Calculated properties

When the titanium chromium nitride Ti2CrN3 (C2/m) (shear strain of +4.5% between the [010] and [001] directions) is calculated with vdW-DF-cx, the magnetic moment is 0.21 μB per atom.
When Mn3Sn3SiO8 (Cmc21) is calculated with PBE+U, the magnetic moment is 0.33 μB per atom.
When the cesium barium titanium sulfide Cs2BaTiS4 (P-3m1) is calculated with GGA-PBE, the magnetic moment is 0.08 μB per atom.
We ran GGA-PBE on MnSiO4 (Cmmm) (+0.5% biaxial strain in the (001) plane) and found that its magnetic moment is 0.00 μB per atom.
When MnZnTe2 (P-4m2) is calculated with GGA-PBEsol, the magnetic moment is 0.00 μB per atom.
We ran GGA-PBE on Cr5Te8 (C2/m) and found that its magnetic moment is 0.65 μB per atom. When CrTe1.6 (alloy, C2/m) is measured, the saturation moment per atom is 0.9231 μB (saturation magnetization).
We ran GGA-PBE on the molybdenum chromium boride MoCrB4 (P6/mmm) (+0.75% axial strain in the [1-100] direction) and found that its magnetic moment is 0.00 μB per atom.
We ran WC on Ruddlesden-Popper Sr2MnO4 and found that its magnetic moment is 0.00 μB per atom.
We ran GGA-PBEsol on CaRuO3 (Pnma) and found that its magnetic moment is 0.23 μB per atom.
We ran DFT-LDA on intermetallic MnPtPdNi (Pmmm) and found that its magnetic moment is 1.05 μB per atom.
We ran revTPSS on ordered CoGe0.5Si0.5 (P4/mmm) (P = 8 GPa) and found that its magnetic moment is 0.25 μB per atom.
When VMoSe2Te2 (P-6m2) is calculated with r2SCAN+rVV10, the magnetic moment is 0.17 μB per atom.
We ran GGA-PBE on Lu4NiP (P4/mcc) and found that its magnetic moment is 0.00 μB per atom.
When Cr5FeSe3Te3 (P3m1) is calculated with r²SCAN, the magnetic moment is 1.79 μB per atom.
We ran LDA+U on barium manganese trioxide (P63mc) (remark: not the ground state) and found that its magnetic moment is 0.60 μB per atom.
When intermetallic RuCoNi (C2/m) (+3% axial strain in the [010] direction) is calculated with r²SCAN (remark: doubtful: two programs disagree under PBEsol), the magnetic moment is 1.06 μB per atom.
When Mn2AsCl (P4mm) (+3% shear strain between [110] and [001]) is calculated with rev-vdW-DF2, the magnetic moment is 0.00 μB per atom.
We ran GGA-PBE on intermetallic PdNi6 (R-3) (shear strain of +1.5% between the [1-100] and [0001] directions) and found that its magnetic moment is 0.61 μB per atom.
We ran GGA-PBEsol on the ruthenium iron sulfide Ru3Fe3S8 (R-3m) and found that its magnetic moment is 0.35 μB per atom.
When the hafnium vanadium titanium oxide HfV2TiO8 (Cmm2) (keeping the HfNb2TiO8 lattice) is calculated with GGA-PBEsol, the magnetic moment is 0.17 μB per atom.
When intermetallic FeCo3 (P4/mmm) (+2% (100) biaxial strain) is calculated with PW91, the magnetic moment is 1.90 μB per atom.
We ran GGA-PBE on ilmenite cobalt titanium trioxide (+1.5% (10-10) biaxial strain) and found that its magnetic moment is 0.60 μB per atom.
When the iron copper oxide Fe11CuO16 (C2) is calculated with PBE+U, the magnetic moment is 0.11 μB per atom.
When intermetallic MnPtAlSn (F-43m) (keeping the MnNiAlSn lattice) is calculated with r²SCAN, the magnetic moment is 0.97 μB per atom.